Compound  Symmetry  System  Method  Remark  Result  experiment
SnS2  -  sheet  PBE  -  mean nearest-neighbour distance 2.598 Å; vertical distance between the top and bottom atoms 2.957 Å; lattice constant a 3.699 Å; mean distance between the tin site and the 6 closest atoms 2.598 Å  -
LaAsP2  C2/m  -  PET-OMat-S (machine-learned potential)  -  atomic volume 21.6 A^3/atom  -
ZrPCl  P-4m2  at 0.5 GPa  TPSS  -  hole effective mass m_h* harmonically averaged over directions 0.815 m_0  -
In3AlO6  R-3  R3 order with 12% unlike pairs  r²SCAN  doubtful: it includes the strain energy of another functional's geometry  ΔE_f -2.16 eV atom⁻¹  -
TaNb5C2N4  C2/m  -0.8% biaxial strain in the (010) plane  r²SCAN  -  lattice constant a 16.24 Å; b-axis length 3.144 Å; c 5.393 Å; mass per unit volume 9.277 g/cm^3; mean nearest-neighbour distance 2.176 Å; smallest first-neighbour distance of carbon 2.150 Å  -
W2MoTe2SSe3  -  sheet, +1.5% biaxial strain in its plane  PBE  -  elastic strain energy 5.565 meV atom⁻¹; average in-plane stress σ_2D (+ tensile, − compressive) 1.839 N/m  -
ordered W0.5Mo0.5Te2  -  sheet  PBE+U  -  E_vac − E_CBM 3.84 eV  -
Li4CaCdSi2  R-3m  -  PBEsol  -  density of states within about 0.2 eV of the Fermi energy 0.189 states/eV per atom; modulus of rigidity (Hill average) 17.64 GPa; VRH-averaged elastic modulus E 46.70 GPa; elastic stiffness c11 102.0 GPa; elastic stiffness c12 18.72 GPa; elastic stiffness c13 18.98 GPa  -
Ga2NAs  Pmn2_1  -  r²SCAN  -  ΔE_f -0.33 eV atom⁻¹  -
Li2PNO2  Cmc2_1  -  revPBE+D3(BJ)  -  atomic volume 9.4 A^3/atom  -
TaMo2N3  P-3m1  at 6 GPa  PBEsol  -  density of states within about 0.2 eV of the Fermi energy 0.545 states/eV per atom  -
Co2Cu  I4/mcm  -  EAM (force field)  -  atomic volume 12.1 A^3/atom  -
AgCuS  Cmcm  -  mBJ  -  calculated electronic band gap 0.62 eV  AgCuS (room-temperature orthorhombic (beta), Cmc21): band gap = 1.25 eV (powder, 300 K, diffuse reflectance)
Sc3CoC4  Immm  -  r²SCAN  -  longest Sc–X distance (X = first-shell neighbor) 2.379 Å  -
Ni3Fe  Pmmn  +3% biaxial strain in the (001) plane  PET-OMat-S (machine-learned potential)  -  elastic strain energy 19.45 meV atom⁻¹; avg. in-plane stress (+ = tension) 9.039 GPa  -
ordered Ge0.5Sn0.5O  P4mm  -  PBEsol  -  mass per unit volume 6.039 g/cm^3; mean nearest-neighbour distance 2.115 Å; lattice constant a 3.685 Å; c 4.521 Å; mean distance between the germanium site and the 4 closest atoms 2.084 Å  -
TaW2Mo3  Pm  -  EAM (force field)  -  atomic volume 16.1 A^3/atom  -
Ti12In2TlSn  P-6m2  +2.25% uniaxial strain along [0001]  PBEsol  -  density of states within about 0.4 eV of the Fermi energy 1.225 states/eV per atom; elastic strain energy 5.276 meV atom⁻¹; uniaxial stress σ (positive in tension) 4.205 GPa  -
CsKH6PbO6  R3  -  PBE  doubtful  hole effective mass m_h* harmonically averaged over directions 4.011 m_0  -
ScPb2NbO6  Pmm2  -4.5% biaxial strain in the (010) plane  r²SCAN  -  calculated minimum direct energy gap 2.833 eV  unstrained ScPb2NbO6 (alloy, Pm-3m): band gap = 3.2 eV (optical absorption edge)
Ga6P2AsSb3  P3m1  -  PET-MAD-S 1.6 (machine-learned potential)  -  modulus of rigidity (Hill average) 36.76 GPa; VRH-averaged elastic modulus E 91.45 GPa; elastic stiffness c11 112.0 GPa; elastic stiffness c12 34.46 GPa; elastic stiffness c13 28.98 GPa; elastic stiffness c33 127.4 GPa  -
TiSi  Cmmm  +0.75% biaxial strain in the (001) plane  r²SCAN  -  lowest zone-center optical phonon frequency (negative if imaginary) 145.3 cm-1  -
BNbC2  P6_3mc  -  PBEsol  -  atomic volume 10.0 A^3/atom  -
AsPSe3  C2/m  -  PBE+D3(BJ)  -  ΔE_f -0.06 eV atom⁻¹  -
ordered PbGe0.5Si2.5  Cmm2  -  PET-OMat-S (machine-learned potential)  -  incompressibility 56 GPa  -
ZrPbSi2O8  Pmmm  -  SevenNet-l3i5 (machine-learned potential)  -  lowest zone-center optical phonon frequency (negative if imaginary) -323.2 cm-1  -
In4AlAs3Sb2  Cm  on the lattice of In4AlP3Sb2  HSEsol  -  calculated electronic band gap 0.57 eV  -
alpha-WC  -  -4.5% biaxial strain in the (0001) plane, other dimensions held  PET-OMat-S (machine-learned potential)  without LO-TO splitting  highest phonon wavenumber at q = 0 (without LO–TO splitting) 682 cm-1  -
violarite (FeNi2S4)  Fd-3m  -  PET-MAD-S 1.6 (machine-learned potential)  -  atomic volume 14.5 A^3/atom  volume = 15.14 Å³/atom (diffraction)
BaSrTi2O6  P4/mmm  -1.5% uniaxial strain along [001]  GLLB-SC  -  calculated electronic band gap 3.75 eV  Ba0.5Sr0.5TiO3 (alloy, Pm-3m): optical gap = 3.2 eV (film, spin-coated at 8000 rpm on Si, annealed at 850 C, Tauc plot from reflectance)
ordered Zr0.4Ti0.6N  R-3m  +1% uniaxial strain along [1-100]  PET-OMat-S (machine-learned potential)  -  elastic strain energy 1.050 meV atom⁻¹; uniaxial stress σ (positive in tension) 3.172 GPa  -
Rb4PdPtC4  C2/m  +1.5% shear strain between [010] and [100]  PBEsol  doubtful  electron effective mass 0.35 m_0  -